{"compound": "monoclinic YTiO3", "space_group": "Cc, no. 9", "method": "r²SCAN+U", "formation energy per atom [eV/atom]": -3.6}
{"compound": "cubic YBO3", "space_group": "Pm-3m, no. 221", "method": "r2SCAN meta-GGA", "formation energy per atom [eV/atom]": -2.5}
{"compound": "rhombohedral Cr3TeSe2", "space_group": "R-3m, no. 166", "method": "PBEsol+DMFT at 600 K with a fixed double counting", "magnetic-ion share of the DMFT DOS at the gap edge where that share is smaller (0 if gapless or if a wide band sets the gap) [%]": 0.00, "mean long-time local moment on chromium in dynamical mean-field theory [μ_B]": 4.04}
{"compound": "triclinic Be3Sb2P4", "space_group": "P-1, no. 2", "method": "r²SCAN+rVV10", "magnetization M [Bohr magnetons per atom]": 0.0}
{"compound": "trigonal GeSi2N4", "space_group": "P-3, no. 147", "method": "r2SCAN meta-GGA", "mass density [g/cc]": 3.99, "energy relative to competing phases [meV per atom]": 12, "atomization energy per atom [eV/atom]": 5.52}
{"compound": "hexagonal AlPO4", "space_group": "P-6m2, no. 187", "method": "r2SCAN meta-GGA", "volume per atom [A^3/atom]": 15, "expt.": "AlPO4 (P3121): volume = 12.86 Å³/atom (diffraction)"}
{"compound": "VPO5", "space_group": "C2/m", "method": "r2SCAN meta-GGA", "volume per atom [A^3/atom]": 14, "expt.": "VPO5 (Pnma): volume = 11.87 Å³/atom (diffraction)"}
{"compound": "Mo2NiPt3", "space_group": "Cm", "method": "r2SCAN meta-GGA", "mass density [g/cc]": 16.02, "atomization energy per atom [eV/atom]": 5.81, "density of states at the Fermi energy [per eV per atom]": 0.621}
{"compound": "TmSc3O6", "space_group": "Ia-3", "method": "r2SCAN meta-GGA", "remark": "4f moments left out", "magnetization M [Bohr magnetons per atom]": 0.0}
{"compound": "triclinic CuPt3CrS5", "space_group": "P-1, no. 2", "method": "r²SCAN+rVV10", "volume per atom [A^3/atom]": 18}
{"compound": "triclinic YBiCoO6", "space_group": "P-1, no. 2", "method": "r²SCAN+U+rVV10", "volume per atom [A^3/atom]": 12}
{"compound": "monoclinic Y4Fe6NiSi9", "space_group": "C2, no. 5", "method": "r2SCAN meta-GGA", "remark": "the magnetic order is undecided", "magnetization M [Bohr magnetons per atom]": 0.0}